Calculated properties

rhombohedral neodymium oxyfluoride by r2SCAN => enthalpy of formation -4.1 eV per atom [experiment: formation enthalpy = -1202 kJ/mol (powder, 298 K, oxide melt drop solution calorimetry)]
Al2GeO4 (Ama2) by r2SCAN => enthalpy of formation -2.6 eV per atom
Mg₂SrF₆ (P-31m) by r2SCAN => enthalpy of formation -3.9 eV per atom
Mg4HgS5 (R3m) by r2SCAN => enthalpy of formation -1.4 eV per atom